First-principles data

| formula | space group | system | lab value | theory | remark | result |
|---|---|---|---|---|---|---|
| Na2SeO4 | Cmcm | -1.5% uniaxial strain along [010] | - | DFT (LDA) | - | average electron effective mass 0.52 mₑ |
| CeFe2Al3 | No. 191 | - | - | DFT-PBEsol | not the ground state | density of electronic states g(E) within roughly 0.2 eV on either side of the Fermi level 1.595 states/eV per atom; near-EF spin polarization -31.05 %; largest local spin magnetic moment μ_spin 1.574 μ_B; Hill-averaged shear modulus GH 62.94 GPa; Young's modulus E in the Hill approximation 154.8 GPa; elastic tensor component C11 168.8 GPa |
| W2NiAg | Pmm2 | at 4 GPa | - | DFT-r2SCAN | - | V/N 15 A^3/atom |
| orthorhombic cesium lead bromide | No. 62 | ε = -2.4% along [010], all other strain components zero | - | DFT-r2SCAN | - | threshold energy for strong absorption (10 per micrometer) 4.201 eV; optical reflectivity at a wavelength of 589 nm 12.74 %; n(589 nm) 2.110; Im(ñ) at 589 nm 0.000; n(193 nm) 1.311; Im(ñ) at 193 nm 1.502 |
| TiMnTe4 | No. 12 | pressure: 8 GPa | - | optB88-vdW | - | magnetization M 0.5 μB per atom |
| GeS2 (germanium disulfide) | No. 122 | uniaxial strain ∥ [001]: +3% | unstrained GeS2 (I-42d): a = 5.48, c = 9.143 Å (diffraction); unstrained GeS2 (phase not stated): density = 2.9 g/cm³ | DFT-HSE06 | - | a-axis length 5.641 Å; c lattice constant 9.281 Å; ρ 3.075 g/cm^3; average nearest-neighbor distance ⟨dNN⟩ 2.228 Å; shortest bond length from S to its first coordination sphere 2.228 Å; longest S–X distance (X = first-shell neighbor) 2.228 Å |
| NiIn4Ag | No. 123 | - | - | r2SCAN-L | - | density of electronic states g(E) within roughly 0.2 eV on either side of the Fermi level 0.423 states/eV per atom |
| In2Te | No. 8 | - | In2Te (phase not stated): formation enthalpy = -0.275 eV/atom (298 K) | DFT-HSE06 | doubtful: it includes the strain energy of another functional's geometry | enthalpy of formation -0.2 eV atom⁻¹ |
| CdZn5S4Te2 | No. 146 | - | - | DFT-PBEsol | without LO-TO splitting | highest optical phonon frequency at Γ 315 cm⁻¹ |
| Zn2InSn2 | I4/mmm | - | - | DFT-PBEsol | - | density of electronic states g(E) within roughly 0.2 eV on either side of the Fermi level 0.380 states/eV per atom |
| Ge3Si3N8 | No. 146 | - | - | PET-OMat-S (machine-learned potential) | - | bulk modulus K 217 GPa |
| Co3GaAl2 | No. 139 | I4/mmm-ordered, unlike-pair fraction 67% | - | DFT-r2SCAN | - | enthalpy of formation -0.4 eV atom⁻¹ |
| Mg3Cd3Se5Te | No. 156 | - | - | DFT-PBEsol | - | average electron effective mass 0.11 mₑ |
| Ba2FePbF6 | No. 123 | using the Ba2FePbO6 cell parameters | - | DFT-PBEsol | - | average nearest-neighbor distance ⟨dNN⟩ 2.138 Å; average distance from the F site to its first coordination shell 2.027 Å |
| C7H5N (benzonitrile) | No. 7 | - | - | GW (G0W0@HSE06) | - | calculated smallest valence-to-conduction band gap at the same k-point 6.468 eV |
| NaIn2Br3 | No. 71 | Imm2-type ordering | - | DFT-HSE06 | - | calculated energy band gap 2.3 eV |